Calculated properties

Task: estimate the r²SCAN result for Mo3Pt in P2_1/m, monoclinic.
Answer: V/N 15.4 Å³ per atom
As measured, Mo3Pt (Pm-3n) has a volume of 15.50 Å³/atom (diffraction).

Task: estimate the r2SCAN+rVV10 result for Rb2TeI2Cl4 in P-1, triclinic.
Answer: V/N 34.4 Å³ per atom

Task: estimate the r2SCAN+rVV10 result for adamite (Zn2(AsO4)(OH)).
Answer: V/N 11.7 Å³ per atom
Measurements on Zn2(AsO4)(OH) (Pnnm) find a volume of 11.88 Å³/atom (diffraction).

Q: What does r²SCAN give for Zn2Pt3O8 in P6_3mc, hexagonal?
A: The V/N is 11.3 Å³ per atom.